HSE06@PBE predicts that baddeleyite (ZrO2) has a calculated band gap Eg of 5.58 eV. When it is measured, the band gap is 5.5 eV.